When a (100)-oriented surface of Ag2S3 in Fdd2, #43 (6.0 Å thin film) is calculated with hybrid DFT (HSE06), the theoretical min. direct gap is 1.985 eV.
We ran hybrid DFT (HSE06) on a (11-20)-oriented surface of CoPdNi4 in P3m1, #156 (6.3 Å thin film) and found that its theoretical band gap E_g is 0.00 eV.
We ran DFT-PBEsol on an oxygen atom occupying a nitrogen lattice site (O_N) in Y5N in R-3m, #166 (substituted fraction x = 1/4) and found that its substitution energy is -2.31 eV.
When RuRh3Co2 in P3m1, #156 is calculated with MACE-MPA-0 (machine-learned potential), the polycrystalline shear modulus in the Voigt-Reuss-Hill approximation is 121.5 GPa, the isotropic Young's modulus in the Voigt–Reuss–Hill (VRH) scheme is 314.2 GPa, the single-crystal elastic constant C11 is 466.0 GPa, the single-crystal elastic constant C12 is 183.9 GPa, the single-crystal elastic constant C13 is 141.4 GPa and the single-crystal elastic constant C33 is 416.1 GPa.
When a (0001)-oriented surface of Rh in R-3m, #166 (6.5 Å thin film) is calculated with rMS-RPBEl, the density of states N(E) averaged over approximately E_F ± 0.2 eV is 1.524 states/eV per atom.
When a neutral gold vacancy defect (v_Au) (next to 5 Au and 7 Cu) in Au5Cu7 in C2/m, #12 (Cu-rich limit, 36-atom supercell) is calculated with DFT (r2SCAN), the E_form is 0.96 eV.
We ran DFT (r2SCAN) on ZrTi3V2Si6 in Pm and found that its density of states N(E) averaged over approximately E_F ± 0.4 eV is 0.609 states/eV per atom.
We ran hybrid DFT (HSE06) on a (100)-oriented surface of AgSbS2 in Pnma, #62 (12.4 Å thin film) and found that its theoretical band gap E_g is 1.32 eV. In the lab, bulk AgSbS2 (phase not stated) shows a band gap of 1.73 eV.
When Cl substituting for As in wurtzite GaAs in P63mc (1 in 24) is calculated with DFT (LDA) (remark: doubtful: it includes the strain energy of another functional's geometry), the substitution energy is 1.08 eV.
We ran DFT-PBEsol on a (100)-oriented surface of Au2In in Cmc2_1, #36 (8.8 Å thin film) (remark: doubtful: the cells may differ in a second way, such as a distortion that only some of them made, so their differences needn't come from the stated change) and found that its density of states N(E) averaged over approximately E_F ± 0.2 eV is 0.406 states/eV per atom.
When a phosphorus atom occupying an arsenic lattice site (P_As) (next to 1 As and 3 Pd) in IrPd3As8 in R-3, #148 (substituted fraction x = 1/16) is calculated with N12, the density of states N(E) averaged over approximately E_F ± 0.4 eV is 0.325 states/eV per atom.
We ran DFT (r2SCAN) on NbPd14Zn in P4/mmm, #123 and found that its density of states N(E) averaged over approximately E_F ± 0.4 eV is 0.935 states/eV per atom.
When B1 CaO is calculated with DFT (r2SCAN), the V/N is 13.8 Å³/atom. Measurements on it find a volume of 13.97 Å³/atom (293 K, diffraction).
When Co substituting for Cu in SrCu2O3 in Cmmm (12.5% Co) is calculated with hybrid DFT (HSE06) (remark: doubtful: the cell isn't fully relaxed), the density of states N(E) averaged over approximately E_F ± 0.4 eV is 0.000 states/eV per atom, the total spin moment per cell is 2 Bohr magnetons and the highest spin magnetic moment among all atomic sites is 2.569 Bohr magnetons.
When a neutral zirconium vacancy defect (v_Zr) (next to 3 C and 3 N) in Zr8C4N3O in R-3m, #166 (pure-element reservoirs, 32-atom supercell) is calculated with DFT (r2SCAN), the E_form is 5.82 eV.
We ran DFT-PBEsol on NaH3Si2O6 in Fdd2, #43 and found that its V/N is 10.9 Å³/atom. In the lab, it shows a volume of 10.89 Å³/atom (diffraction).